First-principles data

Within hybrid DFT (HSE06), Ti substituting for Sc in Sc6TeO12 (space group R-3) (1 in 12) is found to have a theoretical widest gap near the Fermi level of 2.603 eV, a theoretical gap between filled and empty levels of 1.357 eV, a net spin moment of the cell of 1 μB and a largest spin moment on one atom of 0.160 μB.

tetragonal MgSeO4 (space group I-4) was studied in r2SCANh, where its theoretical widest gap near the Fermi level equals 6.097 eV and its theoretical gap between filled and empty levels equals 6.097 eV.

Ga2NP (space group R3m) was studied in LC-ωPBE, where its theoretical widest gap near the Fermi level equals 4.502 eV and its theoretical gap between filled and empty levels equals 4.502 eV.

Within r2SCAN0, P substituting for O in Sr3SiO (space group Pnma) (25% P) (remark: doubtful) is found to have a theoretical widest gap near the Fermi level of 1.437 eV, a net spin moment of the cell of 0.500 μB and a largest spin moment on one atom of 0.042 μB. Measurements on Sr3SiO (Pnma) find an optical gap of 0.84 eV (from a Tauc plot for a direct gap, at room temperature, by diffuse reflectance, on a pressed powder).